Computed values

thortveitite (Sc2Si2O7) in C2/m by PBE → a-axis lattice constant 6.551 Å, b 8.578 Å, cell length c 4.733 Å, crystal density 3.306 g cm⁻³, average nearest-neighbor distance 1.723 Å, conventional-cell β 102.9 degrees [experiment: a = 6.503, b = 8.498, c = 4.682 Å (structure refinement, on the paper's own axes), density 3.3 g/cm³ (thortveitite)]
MgO (magnesium oxide) by HSE06@PBE → calculated band-gap energy 6.5 eV [experiment: band gap 7.5 eV (rocksalt, direct)]
Al₄HfBa in F4̄3m by WC → near-Fermi-level density of states (DOS, window half-width ≈ 0.4 eV) 0.604 states/eV per atom
Ru₂Sb₂TeS in P2₁ by PET-OMat-S (machine-learned potential) → lowest optical phonon frequency at Γ (imaginary shown as negative) 86.33 cm⁻¹
fluorite-type nickel disilicide (1 1 1), t_film = 12.4 Å by LDA → work function Φ 4.7 eV [experiment: NiSi2 (Fm-3m): work function 5.03 eV]
TlGaTe2 in I4/mcm, (100) surface, 4.2 Å film by HSE06@PBE → calculated band-gap energy 1.3 eV [experiment: bulk TlGaTe2 (I4/mcm): band gap 1.2 eV (indirect)]
AlGaN₂ (112̄0) in P3m1, t_film = 9.5 Å by HSE06@PBE → ionization potential (IP) 6.7 eV
monoclinic chromium(III) chloride, two-dimensional (2D) nanosheet, thickness of 2 layers by LDA → ionization potential (IP) 6.6 eV
In₂Ga₂AsSb₃ in Cm by PET-OMat-S (machine-learned potential) → formation enthalpy -0.2 eV per atom
NiO (nickel oxide) in R3̄m, neutral oxygen monovacancy, 28-atom simulation cell by vdW-DF2 → calculated largest gap near E_F 0.592 eV, calculated occupied-unoccupied gap 0.592 eV [experiment: undoped NiO (R-3m): band gap 3.5 eV (4 K, optical reflectivity)]
Ti₃TaSi₄ in Pmmm, neutral silicon monovacancy (site 2 of 2), 32-atom simulation cell by PBE → near-Fermi-level density of states (DOS, window half-width ≈ 0.4 eV) 0.678 states/eV per atom
SbAsO₄, fluorine atom occupying an oxygen lattice site (site 3 of 3) in a sheet, sublattice concentration 1/16 by r2SCAN → net spin magnetic moment per cell 1 Bohr magnetons, maximum atom-resolved spin moment 0.248 Bohr magnetons
Mg₅Se₂Te₃ (1 0 0) in C2/m, t_film = 13.7 Å by PBE → surface energy 0.3 J/m^2
NbTaNaKO₆ in F4̄3m by PBE (remark: doubtful) → electron band mass 0.41 mₑ
GaInSeTe in Cm by PBE+D3(BJ) → electron band mass 0.10 mₑ
Ga₄TeSe₂S in P2/m, two-dimensional (2D) nanosheet, thickness of 2 layers by PBE0@PBE → calculated smallest direct gap 2.784 eV